Computed values

- Al3B5C (#38): PBE density of states within about 0.2 eV of the Fermi energy 0.174 states/eV per atom
- Hg2SSe (#156), ε_biax = -3.6% in the (0001) plane: PBEsol+D3(BJ) atomic volume 25.9 Å³ per atom
- Li2Ag (#191): r2SCAN frequency of the lowest Γ-point optical mode (negative values denote imaginary frequencies) -88.91 1/cm
- BaCaZrTiO6 (#216): PBEsol (remark: without LO-TO splitting) maximum zone-center phonon frequency (no LO-TO splitting) 823 1/cm
- Sn3SiO8 (#148), ε_biax = +3% in the (10-10) plane: PBE atomic volume 10.8 Å³ per atom
- Sc2BiAlO6 (#146): SevenNet-0 (machine-learned potential) C44 61.87 GPa, Voigt-Reuss-Hill Poisson ratio ν_VRH 0.324, longitudinal sound velocity v_l (polycrystalline) 6.361 km/s, transverse elastic wave velocity in the polycrystal 3.249 km/s, Θ_D (elastic) 471.4 K
- α-NaS: PBE+D3 theoretical band-gap energy 0.81 eV
- HfSnSe2Te2, 2D form, strained -1.5% along both in-plane axes: r2SCAN density of states within about 0.2 eV of the Fermi energy 0.239 states/eV per atom
- InScO3 (#156), ε_biax = -2.4% in the (11-20) plane: r2SCAN atomic volume 11.5 Å³ per atom
- In5GaSe5S (P3m1): PBE+D3(BJ) (remark: doubtful: the gap is so narrow that the bands may be inverted) hole eff. mass (directional harmonic avg.) 0.097 mₑ
- marcasite-type RuSb2 (#58), ε_biax = +2% in the (001) plane: TPSS atomic volume 22.1 Å³ per atom [measured: unstrained RuSb2 (Pnnm): volume = 21.05 Å³/atom (diffraction)]
- ZrNbCSi (#160): PBE density of states within about 0.2 eV of the Fermi energy 0.710 states/eV per atom, avg. Fermi velocity v_F 3.392 10⁵ m/s